Calculations on BiNiNpO₆ (P-31c, No. 163) with r2SCAN+U yield an atomic volume of 13.7 Å3/atom.

With r2SCAN, we obtain for La₂MgPd (P4/mmm, No. 123) an atomic volume of 28.2 Å3/atom.

When C4H10N4O2 (C2/c) is measured, the volume is 9.58 Å³/atom (296 K, diffraction). With r2SCAN+rVV10, we obtain for C4H10N4O2 (C2/c) an atomic volume of 8.3 Å3/atom.

Calculations on KCaAsS₄ (P2₁/m, No. 11) with r2SCAN+rVV10 yield an atomic volume of 25.4 Å3/atom.

With r2SCAN, we obtain for BaCuUS₄ (P2₁/m, No. 11) an atomic volume of 22.9 Å3/atom.

With r2SCAN+rVV10, we obtain for ordered Cs₀.₂₅Li₀.₇₅SrCl₃ (Im-3, No. 204) an atomic volume of 28.3 Å3/atom.

With r2SCAN, we obtain for AcCdSi (Imma, No. 74) an atomic volume of 26.6 Å3/atom.

Calculations on CrNi4 (I4/m) with r2SCAN yield an atomic volume of 10.8 Å3/atom.

Calculations on Sr2Ca6Mn7FeO24 (Amm2) with r2SCAN+U yield an atomic volume of 10.6 Å3/atom.

With r2SCAN, we obtain for CoZn₄ (I4/mmm, No. 139) an atomic volume of 13.2 Å3/atom.

Calculations on Cu₅PSe₄Cl₂ (Amm2, No. 38) with r2SCAN yield an atomic volume of 19.3 Å3/atom.

With r2SCAN, we obtain for YCu₂ScO₂Se₂ (P4mm, No. 99) an atomic volume of 15.6 Å3/atom.

Calculations on ZrPt₃Al₂ (P6₃/mmc, No. 194) with r2SCAN yield an atomic volume of 16.1 Å3/atom.

Calculations on Hf₃O (R32, No. 155) with r2SCAN yield an atomic volume of 17.1 Å3/atom.

With r2SCAN, we obtain for HfPt₁₂In₃ (P4/mmm, No. 123) an atomic volume of 16.1 Å3/atom.

Calculations on Cu₂AsCl₆ (C2/c, No. 15) with r2SCAN+U+rVV10 yield an atomic volume of 23.7 Å3/atom.

With r2SCAN+rVV10, we obtain for Rb4NpPu3Te8 (R-3m) an atomic volume of 38.6 Å3/atom.

Calculations on Na6Ni3MnSb2O12 (P2) with r2SCAN+U yield an atomic volume of 11.0 Å3/atom.

Calculations on TlPbFeF₆ (P3, No. 143) with r2SCAN+U yield an atomic volume of 15.8 Å3/atom.

Calculations on Ba₂Au₃ (R-3m, No. 166) with r2SCAN yield an atomic volume of 32.1 Å3/atom.

Calculations on NaGaSiS₄ (Cmcm, No. 63) with r2SCAN yield an atomic volume of 22.3 Å3/atom.

Calculations on YScSe₂ (R3m, No. 160) with r2SCAN yield an atomic volume of 22.4 Å3/atom.

With r2SCAN, we obtain for YRh3 (P63/mmc) an atomic volume of 17.1 Å3/atom.

Calculations on LaNiIrGa2 (P4/nmm) with r2SCAN yield an atomic volume of 18.0 Å3/atom.